First-principles data

We ran GGA-PBE on Al₂Cu₅Pt [R-3m, rhombohedral] and found that its average volume per atom is 13 Å^3/atom.
When AlSc₃N₄ [C2/m, monoclinic] (under 6 GPa pressure) is calculated with PET-OMat-S (machine-learned potential), the average volume per atom is 11 Å^3/atom.
When Zn₂Hg₃CdO₆ [P3m1, trigonal] (under 3 GPa pressure) is calculated with r²SCAN, the average volume per atom is 15 Å^3/atom.
We ran SevenNet-l3i5 (machine-learned potential) on LiBiO3 [R-3c] and found that its average volume per atom is 13 Å^3/atom.
We ran SevenNet-0+D3(BJ) (machine-learned potential) on YLaLi₆As₄ [P2/m, monoclinic] and found that its average volume per atom is 18 Å^3/atom.
We ran optB86b-vdW on rock salt NbC [Fm-3m, cubic] and found that its average volume per atom is 11 Å^3/atom. Measurements on NbC (Fm-3m) find a volume of 11.16 Å³/atom (diffraction).
We ran r²SCAN+D4 on Ag₂S [P4₃2₁2, tetragonal] and found that its average volume per atom is 20 Å^3/atom. Measurements on Ag2S (P21/c) find a volume of 17.97 Å³/atom (diffraction).
We ran rev-vdW-DF2 on Hf2ZrSe6 [P-3m1] (+1.6% biaxial strain in the (0001) plane) and found that its average volume per atom is 26 Å^3/atom.
When Fe2GeS2Se [Pc] (-1.6% uniaxial strain along [001]) is calculated with PET-OMAD-S (machine-learned potential), the average volume per atom is 14 Å^3/atom.
We ran GGA-PBE on Al₃In₃Ni₄ [P2/m, monoclinic] (-1.2% uniaxial deformation along [100]) and found that its average volume per atom is 16 Å^3/atom.
We ran PET-OMAD-S (machine-learned potential) on Cd₆SSe₂Te₃ [C2, monoclinic] and found that its average volume per atom is 24 Å^3/atom.
We ran GGA-PBEsol on 2H-Si and found that its average volume per atom is 20 Å^3/atom. Experimentally, Si (Fd-3m) has a volume of 20.02 Å³/atom (diffraction).